We ran MACE-MPA-0 (machine-learned potential) on L10 CoPt [P4/mmm] and found that its Voigt–Reuss–Hill shear modulus is 111.9 GPa, its VRH-averaged elastic modulus E is 290.0 GPa, its C11 is 439.6 GPa, its C12 is 111.0 GPa, its C13 is 183.7 GPa and its C33 is 307.8 GPa. In the lab, CoPt (phase not stated) shows a Young's modulus of 196.13 GPa (tempered after quenching, partly ordered).
We ran MACE-MPA-0 (machine-learned potential) on MnP-type PdSi [Pnma] and found that its average volume per atom is 14.7 Å³ per atom. When it is measured, the volume is 14.65 Å³/atom (diffraction).
When Mg2CrWO8 [Amm2] is calculated with PBEsol, the average volume per atom is 12.7 Å³ per atom.
We ran rev-vdW-DF2 on WMoSe<sub>2</sub>Te<sub>2</sub> [#6] (-1% uniaxial strain along [100]) and found that its average volume per atom is 23.3 Å³ per atom.
We ran PBE on Cs2FBr [P4/mmm] and found that its calculated smallest direct gap is 4.406 eV.
We ran r²SCAN on ZnGaAlSe<sub>4</sub> [#82] (at 2 GPa) and found that its lowest optical phonon frequency at Γ (imaginary shown as negative) is 83.46 1/cm, its ε<sub>∞</sub> (isotropic average) is 6.279, its direction-averaged n(0) is 2.506 and its birefringence (n<sub>e</sub> − n<sub>o</sub>) is 0.023.
When SnPb<sub>5</sub>C<sub>4</sub>Ge<sub>2</sub> [#156] is calculated with PET-MAD-S 1.6 (machine-learned potential), the lowest optical phonon frequency at Γ (imaginary shown as negative) is 11.65 1/cm.
We ran MACE-MPA-0 (machine-learned potential) on Sn<sub>2</sub>Si<sub>3</sub>C<sub>5</sub> [#8] (-2.4% uniaxial strain along [010]) and found that its average volume per atom is 12.4 Å³ per atom.